Calculated properties

Formula; Space group; Case; Method; Result; expt.
β-SrSi2; I41/amd; K substituting for Sr, 1 in 10; DFT (PBEsol); electronic density of states near the Fermi level (within about 0.4 eV) 0.317 states/eV per atom; -
TiPtCuAl3; Amm2, #38; (010)-oriented surface, thickness t = 5.5 Å; DFT (PBEsol); surface energy γ 1.96 J/m^2; -
Cu3AsSe4; I-42m, #121; substitutional Mg on the Cu site (site 1 of 2), 1 in every 12 substituted; DFT (PBEsol); energy of substitution -1.49 eV; -
half-Heusler ScAuSn; F-43m; (110) surface, 6.9 Å film; DFT (LDA); work function φ 4.32 eV; -
ScNbP2Br2; Pm, #6; freestanding sheet, 2 layers thick; PBE+D3(BJ); "average nearest-neighbor distance 2.510 angstrom; out-of-plane distance between the outermost atoms 8.953 angstrom; average layer-to-layer distance 5.833 angstrom"; -
WMoS2Se2; P3m1, #156; neutral Cu in an interstitial position, supercell size: 24 atoms; rev-vdW-DF2; maximum host-atom displacement 0.171 angstrom; -
GaB2Al3N6; P31m, #157; neutral Ga-on-B antisite defect, supercell size: 36 atoms; DFT (PBEsol); "average outward relaxation of the first-neighbor shell around the defect 0.258 angstrom; maximum host-atom displacement 0.264 angstrom"; -
Ba2SrHf3O9; Cmmm, #65; -; DFT (PBE); enthalpy of formation -3.30 eV atom⁻¹; -
HfZrTiN3; P3m1; neutral Hf vacancy, 24-atom cell, from the pure elements; PET-MAD-S 1.6 (machine-learned potential); energy of formation 2.65 eV; -
Mg6CdZnO8; P4/mmm; -; DFT (PBE); "calculated widest band gap in the vicinity of the Fermi level 1.277 eV; calculated energy gap between occupied and unoccupied states 1.277 eV"; -
HfO2; -; (001) thin film, ~8 Å thick, outermost Hf replaced by W; DFT (PBEsol); "average nearest-neighbor distance 1.930 angstrom; out-of-plane distance between the outermost atoms 6.154 angstrom; shortest interatomic distance between a substituted site and the remainder of the film 1.859 angstrom"; -
CaZn3Cu2; Cmmm, #65; -; DFT (PBE); electronic density of states near the Fermi level (within about 0.4 eV) 0.399 states/eV per atom; -
ZrTa2C3; P-3m1, #164; neutral Zr vacancy, vs. pure elements, 24 atoms/cell; PET-OMat-S (machine-learned potential); energy of formation 5.62 eV; -
SnGe2Te3; Cm, #8; substitutional In on the Sn site, 1 in every 4 substituted; DFT (PBE); energy of substitution 0.11 eV; -
CdCr2Se4; I41/amd, #141; substitutional Cl on the Se site, 1 in every 16 substituted; DFT (PBEsol); "lattice constant a 7.583 angstrom; c-axis lattice parameter 10.68 angstrom; mean dopant-site bond length (CN = 4) 2.614 angstrom; relative change in mean atomic volume 0.624 %"; -
LiPd2Cu; Fm-3m; (110) surface, 6.4 Å film; DFT (r2SCAN); work function φ 4.54 eV; -
HfSnO4; C2/m, #12; (110)-oriented surface, thickness t = 11.3 Å; r²SCAN+rVV10; ionisation energy 7.59 eV; -
W2MoTaN4; P3m1, #156; -; DFT (PBEsol); electronic density of states near the Fermi level (within about 0.2 eV) 0.322 states/eV per atom; -
α-CsPbI3; Pm-3m; -; GLLB-SC; average electron effective mass 0.20 m₀; -
TiO2-II; -; -; SevenNet-l3i5 (machine-learned potential); mean atomic volume 10.5 A^3/atom; TiO2 (P42/mnm): volume = 10.41 Å³/atom (diffraction)
In4GaSb5; R3m, #160; -; DFT (PBEsol); "lattice constant a 4.556 angstrom; c-axis lattice parameter 55.78 angstrom"; -
MgFe2O3; -; (001) film, about 13 Å thick; PBE+D2; net magnetic moment μ 1.32 μB/atom; -
TiMo3N2; Imm2; (010) surface, 6.3 Å film; DFT (r2SCAN); calculated electronic band gap 0.00 eV; -
MgCdS2; P3m1, #156; (11-20)-oriented surface, thickness t = 4.0 Å; DFT (LDA); calculated electronic band gap 2.84 eV; -